{"formula": "WSSe", "sg": "#164", "xc": "HSE06@PBE", "calculated band gap [eV]": 0.7, "observed": "WSSe (P3m1): optical gap 1.9 eV (film, 1 layer, 0 K, photoluminescence)"}
{"formula": "TiMoCo2Si2", "sg": "#31", "case": "(100)-oriented surface, film thickness 3.6 Å", "xc": "PBE", "mean nearest-neighbour distance [Å]": 2.351, "separation of the film's two opposite outermost atomic planes [Å]": 2.554, "smallest interatomic separation [Å]": 2.317}
{"formula": "MnSi2", "sg": "#140", "case": "(101)-oriented surface, film thickness 9.0 Å", "xc": "PW91", "remark": "doubtful", "E_vac − E_F [eV]": 4.7}
{"formula": "HfZrTiN3", "sg": "#156", "case": "neutral N monovacancy (next to 3 Hf and 3 Zr), 24-atom supercell, referenced to the pure elements", "xc": "PBEsol", "formation energy [eV]": 3.7}
{"formula": "HfSiO4", "sg": "#65", "case": "(010)-oriented surface, film thickness 12.9 Å", "xc": "r²SCAN", "remark": "doubtful: it includes the strain energy of another functional's geometry", "surface energy per unit area [J/m2]": 1.4}
{"formula": "L10 NiFe", "sg": "#123", "xc": "PBE", "near-Fermi-level density of states (DOS, window half-width ≈ 0.2 eV) [states/eV per atom]": 0.617, "average v_F [10⁵ m/s]": 4.572, "electron spin polarization in an energy window around E_F [%]": -31.32, "largest local magnetic moment (spin contribution) [μB]": 2.551, "observed": "Fe0.5Ni0.5 (alloy, Fm-3m): ordered moment 2.6 μB (for Fe, neutron diffraction and magnetometry)"}
{"formula": "MnFe2Al", "sg": "#139", "case": "neutral Fe-on-Mn antisite defect, 32-atom supercell, referenced to the pure elements", "xc": "MACE-MPA-0 (machine-learned potential)", "formation energy [eV]": 0.2}
{"formula": "Ta4Te5S3", "case": "sheet", "xc": "PBEsol", "mean nearest-neighbour distance [Å]": 2.575, "thickness t measured between outermost atomic centres [Å]": 3.993, "a [Å]": 6.948, "cell parameter along the b axis [Å]": 12.16, "mean separation ⟨d⟩ between sulfur and its 3 closest neighbors [Å]": 2.428, "mean separation ⟨d⟩ between tellurium and its 3 closest neighbors [Å]": 2.809}